Computed values

PET-OMat-S (machine-learned potential) run on tetragonal B2CSe in I-42d, #122 finished: E_form = 0.07 eV/atom
hybrid DFT (HSE06) run on rhombohedral MgCdO2 in R3m, #160, +1.2% biaxial strain in the (0001) plane finished: calculated VBM–CBM gap = 2.17 eV
HISS run on orthorhombic LaCuIn2Si in Imm2, #44 finished: density of states N(E) averaged over approximately EF ± 0.2 eV = 0.345 states/eV per atom
DFT-PBEsol run on orthorhombic MgZn2Se3 in Cmc21, #36 (remark: without LO-TO splitting) finished: highest phonon wavenumber at q = 0 (without LO–TO splitting) = 278 cm^-1
DFT (r2SCAN) run on cubic Sc3InN4 in Pm-3m, #221 finished: V/N = 11.8 Å³/atom
SevenNet-0 (machine-learned potential) run on triclinic Zn2Cd2SeS3 in P1, #1 (remark: without LO-TO splitting) finished: highest phonon wavenumber at q = 0 (without LO–TO splitting) = 292 cm^-1
MACE-MPA-0 (machine-learned potential) run on orthorhombic ScInZr2B4 in Cmmm, #65 finished: softest optical mode frequency at q = 0 (negative if unstable) = 64.69 cm^-1
DFT (LDA) run on rhombohedral La2Rh in R-3m, #166, -1.6% biaxial strain in the (0001) plane (remark: doubtful: it relaxed to a cell whose proportions differ from the given one's by over 8%) finished: V/N = 28.1 Å³/atom
optB88-vdW run on greenockite (CdS) finished: V/N = 25.9 Å³/atom [experimental value: volume = 25.12 Å³/atom (diffraction)]
rVV10 run on InSiTe2S in C2 finished: modulus of rigidity (Hill average) = 14.11 GPa, polycrystalline Young's modulus (Hill) = 36.35 GPa, maximum zone-centre phonon frequency ω_max of the modelled cell = 495.8 cm^-1, excess enthalpy over a mechanical mixture of P-31m InSiTe3 and P-31m InSiS3 = 9.925 meV per atom, Poisson's ratio νH in the Hill approximation = 0.288
vdW-DF-cx run on cubic IrAu3 in Pm-3m, #221 (remark: doubtful) finished: density of states N(E) averaged over approximately EF ± 0.2 eV = 0.876 states/eV per atom
DFT-PBEsol run on In3Ga2P4As in Imm2, -1% biaxial strain in the (001) plane (remark: without LO-TO splitting) finished: highest phonon wavenumber at q = 0 (without LO–TO splitting) = 350 cm^-1